Computed values

## vanadium dioxide (Fm-3m)
DFT-LDA results
density of states within about 0.2 eV of the Fermi energy: 0.635 states/eV per atom
average Fermi velocity: 1.530 10⁵ m/s
spin polarization near the Fermi level: 99.99 %
maximum spin magnetic moment on a single atom: 1.056 μB

## W2TaN3 (tungsten tantalum nitride) (Immm)
SevenNet-0 (machine-learned potential) results
volume per atom: 10.5 Å³/atom

## SiC (Pmm2)
SevenNet-0 (machine-learned potential) results
volume per atom: 10.8 Å³/atom
lab value: SiC (R3m): volume = 10.33 Å³/atom (diffraction)

## YRu3Si2 (yttrium ruthenium silicide) (P6/mmm)
SevenNet-l3i5 (machine-learned potential) results
formation enthalpy: -0.67 eV/atom

## EuPd2PAs (P4mm)
DFT (PBE) results
volume per atom: 18.7 Å³/atom

## Mo2S2SeTe (P3m1), +1.5% biaxial strain in the (0001) plane
DFT-LDA results
volume per atom: 19.6 Å³/atom

## Si2CGe (I-42d), +1% biaxial strain in the (001) plane
DFT-LDA results
lowest zone-center optical phonon frequency (negative if imaginary): 155.4 cm^-1

## LaThW2B8 (lanthanum thorium tungsten boride) (Amm2), +1.5% biaxial strain in the (001) plane, other dimensions held
r2SCAN+D3(BJ)-ATM+SOC results
density of states within about 0.4 eV of the Fermi energy: 0.245 states/eV per atom
energy relative to the unstrained structure: 8.588 meV atom⁻¹
mean in-plane stress (negative in compression): 7.620 GPa

## SnZn3O4 (tin zinc oxide) (P4/mmm)
HSE06 hybrid DFT results
computed energy gap: 0.00 eV

## HfSiC2 (P3m1)
HSE06@PBE results
computed E_g^dir: 2.104 eV

## CaMg2PBi (P3m1)
PET-OMAD-S (machine-learned potential) results
bulk modulus K: 45 GPa

## magnesium oxide, two-dimensional structure
HSE03 results
CBM depth below vacuum: 1.79 eV

## IrMoO5 (iridium molybdenum oxide) (Amm2), -1.6% biaxial strain in the (001) plane
PET-OMat-S (machine-learned potential) results
volume per atom: 13.0 Å³/atom

## ZnGaAlO4 (zinc gallium aluminum oxide) (Imma), +2.4% biaxial strain in the (001) plane, other dimensions held
DFT (PBEsol) results
remark: doubtful
direction-averaged hole mass m_h (harmonic mean): 1.528 m_0

## Ti3AlC2 (P63/mmc), -1.5% uniaxial strain along [0001]
DFT (PBEsol) results
volume per atom: 12.3 Å³/atom

## CuTaO3 (copper tantalum oxide) (R-3c)
DFT (PBEsol) results
electron band mass: 0.57 m_0